Computed values

We ran DFT-PBEsol on a gallium-for-aluminum substitution (Ga_Al) (4-fold site) in Al2 As1 In4 N5 (space group #8) (1 in 6) and found that its density of states within about 0.4 eV of the Fermi level is 0.076 states/eV per atom.
We ran DFT-HSE06 on Mg substituting for Zn in CaPtZnAl2 (space group I4mm) (1 in 9) and found that its density of states within about 0.4 eV of the Fermi level is 0.421 states/eV per atom.
We ran rMS-RPBEl on a lead-for-bismuth substitution (Pb_Bi) in Ba1 Bi2 Pd4 (space group #136) (1 in 8) and found that its density of states within about 0.4 eV of the Fermi level is 0.563 states/eV per atom.
We ran DFT-r2SCAN on Ag substituting for Pt (next to 2 Ga and 10 Pt) in Pt8Ga (space group I4/mmm) (1 in 24) and found that its substitution energy is 0.24 eV.
When a free-standing 2D crystal of Ge1 S1 (space group #186) (2 layers) is calculated with r2SCAN+rVV10 (remark: doubtful), the ionization energy is 6.44 eV. In experiments on Ge1 S1 (orthorhombic layered, Pnma), the ionisation energy is 5.74 eV (XPS).
We ran PET-OMAD-S (machine-learned potential) on a zinc-for-gallium substitution (Zn_Ga) in Ag2 Ba1 Ga2 Mg2 (space group #166) (1 in 8) and found that its substitution energy is 0.40 eV.
We ran rMS-RPBEl on S substituting for O (site 1 of 2) in MgY2HfO6 (space group R3) (1 in 24) and found that its calculated widest gap near the Fermi level is 4.601 eV and its calculated gap between filled and empty levels is 4.601 eV.
When Pb substituting for Ag in Y3Ag3SnSe8 (space group R-3m) (1 in 6) is calculated with DFT-HSE06 (remark: doubtful: it includes the strain energy of another functional's geometry), the substitution energy is -0.59 eV.
When a bismuth-for-tellurium substitution (Bi_Te) in Ag2 Fr1 K1 Te2 (space group #164) (1 in 8) is calculated with DFT-HSE06, the calculated gap between filled and empty levels is 0.000 eV.
When the As2 In3 P1 (10-10) surface (space group #164) (6.8 Å film) is calculated with DFT-r2SCAN (remark: doubtful), the density of states within about 0.2 eV of the Fermi level is 0.301 states/eV per atom.
We ran DFT-HSE06 on the (101) surface of Sr2PdGa10 (space group I4/mmm) (8.6 Å film) and found that its density of states within about 0.2 eV of the Fermi level is 0.347 states/eV per atom.
We ran GAM on ordered Ba2Sn0.5Ge0.5O4 (space group #6) (remark: doubtful: it includes the strain energy of another functional's geometry) and found that its energy of mixing from Ba2GeO4 and Ba2SnO4 in the Ama2 structure is 5.556 meV/atom.
We ran r2SCAN+rVV10 on Cr1 Cs1 F6 Rb2 (space group #225) and found that its largest spin moment on one atom is 2.540 μB.
We ran HISS on O4 Sb1 V1 (space group #14) (remark: not the ground state) and found that its magnetic moment is 0.33 μB per atom.
When HfPtPd2 (space group P4/mmm) is calculated with DFT-PBEsol, the density of states within about 0.4 eV of the Fermi level is 0.328 states/eV per atom.
When ordered Mg0.5Cd0.25Zn0.25Se (space group #156) is calculated with DFT-r2SCAN, the lattice constant a is 4.188 Å and the lattice constant c is 13.71 Å.
When the Co1 Ni1 Pt1 Si3 (11-20) surface (space group #160) (7.4 Å film) is calculated with r2SCAN+rVV10 (remark: doubtful: the cells may differ in a second way, such as a distortion that only some of them made, so their differences needn't come from the stated change), the density of states within about 0.2 eV of the Fermi level is 0.502 states/eV per atom.
We ran rev-vdW-DF2 on B2 VRu and found that its density of states within about 0.4 eV of the Fermi level is 1.623 states/eV per atom.
We ran DFT-PBEsol on the Br2 Cl4 Rb2 Zr1 (010) surface (space group #12) (3.6 Å film) and found that its surface energy is 0.09 J/m².
When Os substituting for Ru in Sc4RuAg (space group P4/mmm) (1 in 4) is calculated with DFT-PBEsol, the density of states within about 0.4 eV of the Fermi level is 1.215 states/eV per atom.
When Cu2 Ga2 Y1 (space group #139) is calculated with r2SCAN+SOC, the density of states within about 0.4 eV of the Fermi level is 0.447 states/eV per atom.
When the F6 Ge1 Li1 Rb1 (11-20) surface (space group #149) (5.2 Å film) is calculated with SevenNet-l3i5 (machine-learned potential), the surface energy is 0.29 J/m².
When the Bi2 Li4 Sr1 (11-20) surface (space group #166) (7.2 Å film) is calculated with HSE12+SOC, the electron affinity is 3.31 eV.
We ran DFT-r2SCAN on Ru5Ni3Ir3Co (space group Imm2) and found that its formation energy is 0.08 eV per atom.
We ran PET-MAD-S 1.6 (machine-learned potential) on Ag4 Nb1 Pt1 (space group #10) and found that its bulk modulus is 129 GPa.
We ran DFT-HSE06 on the Ga2 Ge4 Ir4 Sr1 (001) surface (space group #121) (8.9 Å film) (remark: doubtful: it includes the strain energy of another functional's geometry) and found that its surface energy is 1.87 J/m².
When the Co5 Cu1 Pt6 (010) surface (space group #65) (5.7 Å film) is calculated with DFT-r2SCAN, the surface energy is 2.16 J/m².
We ran HSE12s on the Br3 Fr1 Mn1 (10-10) surface (space group #194) (6.6 Å film) (remark: not the ground state) and found that its largest spin moment on one atom is 4.702 μB.
When a neutral Ti-on-Fe antisite in TiFe3C (space group Pm-3m) (35-atom cell, from the pure elements) is calculated with DFT-PBEsol, the formation energy is 0.96 eV.
We ran r2SCAN+rVV10 on Cr1 Ga1 Se3 (space group #36) and found that its volume is 22.4 Å³ per atom. Measurements on Cr1 Ga1 Se3 (Pnma) find a volume of 23.41 Å³/atom (diffraction).
When a neutral sulfur vacancy defect (Vac_S) (site 6 of 6) in Mo1 S3 Se1 Ta1 (space group #156) (36-atom cell) is calculated with r2SCAN+D3(BJ)-ATM+SOC, the density of states within about 0.4 eV of the Fermi level is 0.271 states/eV per atom.
We ran DFT-PBEsol on a free-standing 2D crystal of ordered Sb2Se2.5S0.5 and found that its calculated band gap is 0.80 eV.